Calculated properties

AlTe [R3m] was studied in rev-vdW-DF2, where its lowest optical phonon at the zone centre (negative if imaginary) equals 47.89 cm⁻¹, its mean lattice thermal conductivity at 300 K equals 12.88 W/(m K), its lattice thermal conductivity across the c axis at 300 K equals 18.51 W/(m K) and its mean lattice thermal conductivity at 300 K with a single isotope of each element equals 14.27 W/(m K). Sr3TiSn2O9 [P-3m1] was studied in r²SCAN+D3(BJ)-ATM, where its energy of formation equals -2.84 eV/atom. Within optB88-vdW, orthorhombic La₂In₂O₂Se₃S [#26] is found to have a calculated smallest direct gap of 1.071 eV. AuAg3In2 [Pm] was studied in HSE06, where its calculated band gap equals 0.00 eV. Within HSEsol, Ga4AlPAs4 [R3m] (-2.25% biaxial strain in the (0001) plane) is found to have a calculated band gap of 1.67 eV. Within r2SCAN, InGaAl2Sb2As2 [Cm] (+3.6% uniaxial strain along [010]) is found to have an energy relative to the unstrained cell of 9.048 meV/atom and a uniaxial stress, positive in tension of 2.891 GPa. cubic CuZn₃Te₄ [#215] was studied in LDA, where its density of states within about 0.4 eV of the Fermi level equals 0.420 states/eV per atom. Within PBEsol, AlSb [F-43m] (-3% uniaxial strain along [111]) is found to have a volume of 28.9 Å³/atom. When unstrained AlSb (F-43m) is measured, the volume is 28.86 Å³/atom (diffraction). orthorhombic ZrMo₅ [#65] was studied in PET-OMAD-S (machine-learned potential), where its bulk modulus equals 217 GPa. Within r2SCAN, Ti2TaW5 [C2/m] (+3% biaxial strain in the (001) plane) is found to have a longest distance from Ta to its first shell of neighbours of 2.846 Å and a strain normal to the (001) plane of -3.094 %. trigonal HfSiC₂ [#156] (+0.5% uniaxial strain parallel to [0001]) was studied in PBEsol+SOC, where its calculated smallest direct gap equals 1.198 eV. Within LDA, orthorhombic HfNb₂Mo₃ [#65] (same cell size and shape as TaNb₂Mo₃) is found to have a density of states within about 0.2 eV of the Fermi level of 0.888 states/eV per atom. orthorhombic V₆RuMo [#38] was studied in MACE-MPA-0 (machine-learned potential), where its volume equals 13.8 Å³/atom. rhombohedral Y₂PtAl₃ [#166] was studied in BEEF-vdW (remark: without LO-TO splitting), where its top optical phonon equals 366 cm-1. Within PBEsol, rhombohedral CaPbSe₂ [#166] is found to have a hole mass (harmonic mean over directions) of 0.266 m_e, a shear modulus (Hill average) of 30.16 GPa, a Young's modulus (Hill average) of 76.01 GPa, an elastic constant C11 of 88.26 GPa and an elastic constant C12 of 27.44 GPa. monoclinic ZnGaAlS₂O₂ [#5] (biaxial ε_∥ = -2%, (001) plane) was studied in MACE-MPA-0 (machine-learned potential), where its lowest optical phonon at the zone centre (negative if imaginary) equals 93.51 cm⁻¹.